ZnBaSb<sub>2</sub> (I4/mmm) | r2SCAN+rVV10 | modulus of elasticity in shear: 27 GPa | Young's modulus of elasticity: 66 GPa
Ti<sub>3</sub>B<sub>2</sub>N<sub>2</sub> (R-3m) | r2SCAN | modulus of elasticity in shear: 226 GPa | Young's modulus of elasticity: 534 GPa
CsSi8H (P21/m) | r2SCAN | modulus of elasticity in shear: 37 GPa | Young's modulus of elasticity: 90 GPa
Ba<sub>6</sub>LaYB<sub>6</sub>O<sub>18</sub> (R-3) | r2SCAN | modulus of elasticity in shear: 35 GPa | Young's modulus of elasticity: 89 GPa
α-PbO2-type SnO<sub>2</sub> (Pbcn) | r2SCAN+rVV10 | modulus of elasticity in shear: 91 GPa | Young's modulus of elasticity: 239 GPa [experiment: SnO2 (P42/mnm): shear modulus = 98 GPa (polycrystal, 293 K), Young's modulus = 262 GPa (single crystal, Voigt-Reuss-Hill average of ultrasonic elastic constants)]
PrZn2 (Imma) | r2SCAN | modulus of elasticity in shear: 24 GPa | Young's modulus of elasticity: 63 GPa
AuPt<sub>2</sub>CaO<sub>6</sub> (Cmmm) | r2SCAN | modulus of elasticity in shear: 53 GPa | Young's modulus of elasticity: 146 GPa
Ir<sub>4</sub>Li<sub>5</sub>F (P6<sub>3</sub>/mmc) | r2SCAN+rVV10 | modulus of elasticity in shear: 69 GPa | Young's modulus of elasticity: 179 GPa
TaTiKO<sub>5</sub> (Pnma) | r2SCAN | modulus of elasticity in shear: 41 GPa | Young's modulus of elasticity: 105 GPa
ScCsO<sub>2</sub> (Pbca) | r2SCAN+rVV10 | modulus of elasticity in shear: 22 GPa | Young's modulus of elasticity: 58 GPa
SrBa<sub>2</sub>KPOTe (Imm2) | r2SCAN+rVV10 | modulus of elasticity in shear: 18 GPa | Young's modulus of elasticity: 46 GPa
V2Mo3O14 (P2/c) | r2SCAN+U | modulus of elasticity in shear: 34 GPa | Young's modulus of elasticity: 86 GPa
VTiMnO<sub>4</sub> (P4<sub>1</sub>22) | r2SCAN+U | modulus of elasticity in shear: 50 GPa | Young's modulus of elasticity: 135 GPa
Re<sub>3</sub>W<sub>5</sub> (P-4m2) | r2SCAN | modulus of elasticity in shear: 151 GPa | Young's modulus of elasticity: 396 GPa
2H delafossite InCuO<sub>2</sub> | r2SCAN+U | modulus of elasticity in shear: 38 GPa | Young's modulus of elasticity: 106 GPa
RuMoSi (F-43m) | r2SCAN+rVV10 | modulus of elasticity in shear: 86 GPa | Young's modulus of elasticity: 230 GPa